Computed values

VW3Se8 [Pmm2], (010) plane strained biaxially by -0.5% / r2SCAN+D3(BJ) / longest distance from Se to its first shell of neighbours 2.529 Å / strain normal to the (010) plane 0.214 %
CdMg4O5 [I4/mmm] / r2SCAN meta-GGA / density 4.677 g/cm³ / mean distance to the nearest neighbour 2.079 Å / lattice constant a 3.080 Å / lattice constant c 21.68 Å / mean distance from the Mg site to its 6 nearest neighbours 2.159 Å
FeSe4 [C2/m] / PET-OMat-S (machine-learned potential) / energy of formation -0.12 eV/atom
AlVTa2O8 [I-4] / HSE06 hybrid DFT / computed band gap 3.09 eV
Hf2Ru2SiGe3 [Amm2], on the lattice of Hf2Ni2SiGe3 / HSE06 hybrid DFT / density of states within about 0.2 eV of the Fermi level 0.403 states/eV per atom
HfTaMn2 [Cmmm] / DFT (PBEsol) / net moment 0.10 μB/atom
ScGaAlN3 [P3m1], sheared by +1.8% between the [0001] and [11-20] axes / DFT (PBEsol) (remark: without LO-TO splitting) / top optical phonon 702 cm-1
β1-K2UF6 / PBEsol+SOC / largest spin moment on one atom 1.565 μB / largest orbital moment on one atom, in size 2.902 μB
Ag2UO4 [I4/mmm] / HSE06 hybrid DFT / volume 15.6 Å³/atom
Mg3Hg3Se5Te [P3m1], same cell size and shape as Cd3Hg3Se5Te / SG4 / bulk modulus 39 GPa
TaPt2S4Te2 [C2/m] / r2SCAN meta-GGA / mean distance from the Ta site to its 6 nearest neighbours 2.683 Å
Sn4CGe3 [P3m1], sheared by +5.4% between the [0001] and [1-100] axes / HISS / density of states within about 0.2 eV of the Fermi level 0.076 states/eV per atom / energy relative to the unstrained cell 8.310 meV/atom / shear stress 1.992 GPa
Pb2ScO3F [P4/nmm] / DFT (PBEsol) / volume 15.3 Å³/atom
n-butane (C4H10), at p = 4 GPa / r2SCAN+D3(BJ) (remark: doubtful) / hole mass (harmonic mean over directions) 1.737 m_e
B3Al3As2Sb4 [P3m1] / r2SCAN meta-GGA / density of states within about 0.4 eV of the Fermi level 0.153 states/eV per atom / shear modulus (Hill average) 38.30 GPa / Young's modulus (Hill average) 97.17 GPa / elastic constant C11 107.2 GPa / elastic constant C12 45.03 GPa / elastic constant C13 35.17 GPa
Mn2P2O7 [C2/m], same cell size and shape as Co2P2O7 / DFT-LDA / largest spin moment on one atom 4.534 μB
Hf2NbTe6 [P-31c] / r2SCAN meta-GGA (remark: doubtful: it includes the strain energy of another functional's geometry) / energy of formation -0.79 eV/atom
Zr4MoN4 [I4/m] / r2SCAN meta-GGA / energy of formation -1.63 eV/atom
Sc2Y2GaN5 [R-3m], same cell size and shape as Sc2In2GaN5 / PET-OMat-S (machine-learned potential) / shear modulus (Hill average) 111.8 GPa / Young's modulus (Hill average) 286.0 GPa / elastic constant C11 376.0 GPa / elastic constant C12 150.4 GPa / elastic constant C13 121.7 GPa / elastic constant C33 398.9 GPa
L10 TiIr / DFT-LDA / computed band gap 0.00 eV; vs lab value: TiIr (phase not stated): band gap = 0 eV (a metal, no gap)
Y4Pt4GaSn [P4/mbm] / DFT (PBEsol) / energy of formation -1.08 eV/atom
C4H6N4O3S2 [P-1], at p = 2 GPa / r2SCAN+D3(BJ) (remark: doubtful: the cell isn't fully relaxed) / computed smallest direct gap 3.499 eV
TaSn2PtSe8 [P3m1] / rev-vdW-DF2 / density of states within about 0.4 eV of the Fermi level 0.259 states/eV per atom
Bi2OS2 [P4/nmm], at p = 4 GPa / rev-vdW-DF2 / computed band gap 0.81 eV; vs lab value: Bi2OS2 (tetragonal layered, CeOBiS2 type, P4/nmm) at ambient pressure: band gap = 0.99 eV (powder, diffuse reflectance)